According to SCAN, Ca$_2$SbH [P-6m2] (at 6 GPa) has a volume of 29.0 Å³/atom.

According to GGA-PBE, InGa$_2$P$_2$Sb [P3m1] has a volume of 25.7 Å³/atom.

At the GGA-PBEsol level, AuK₂NbO₄ [No. 187] shows a volume of 16.8 Å³/atom.

At the PET-OMAD-S (machine-learned potential) level, Zr$_4$Hf$_2$C$_3$N$_3$ [C2/m] (+2.4% equibiaxial strain in (100)) shows a volume of 12.5 Å³/atom.

According to PET-OMat-S+D3(BJ) (machine-learned potential), Sc$_5$Ga$_2$N$_7$ (scandium gallium nitride) [R-3m] has a volume of 10.7 Å³/atom.

At the rev-vdW-DF2 level, fluorite-type Ga$_2$Au shows a volume of 19.6 Å³/atom. As measured, Ga2Au (Fm-3m) has a volume of 18.57 Å³/atom (diffraction).

At the GFN1-xTB (tight binding) level, Ge3Si [P3m1] (+1.2% uniaxial strain along [11-20]) shows a volume of 23.8 Å³/atom.

At the rev-vdW-DF2 level, Pb2MgS2Se [P-3m1] (+2% biaxial strain in the (0001) plane) shows a volume of 25.6 Å³/atom.

According to PET-OMat-S+D3(BJ) (machine-learned potential), ordered ZnTe$_{0.25}$Se$_{0.75}$ [P-43m] (at 2 GPa) has a volume of 23.3 Å³/atom.

According to r²SCAN, Pt [Fm-3m] has a volume of 15.3 Å³/atom. Measurements on it find a volume of 15.09 Å³/atom (diffraction).

According to r²SCAN, Ni$_2$CuSn intermetallic [P3m1] (-1.5% equibiaxial strain in (0001)) has a volume of 12.7 Å³/atom. As measured, unstrained Ni2CuSn (Fm-3m) has a volume of 13.05 Å³/atom (diffraction).

At the PET-OMat-S (machine-learned potential) level, RuFe$_2$Pd intermetallic [P4/mmm] shows a volume of 13.7 Å³/atom.